First-principles data

Crystal  Space group  Theory  Remark  E_f [eV atom⁻¹]  experimental value
C14 TiMn2  -  DFT (PBE)  doubtful: it includes the strain energy of another functional's geometry  -0.23  formation enthalpy = -87 kJ/mol (give or take 0.023, at 298 K, by drop calorimetry)
Bi2VPO8  I-4  DFT (PBE)  -  -1.91  -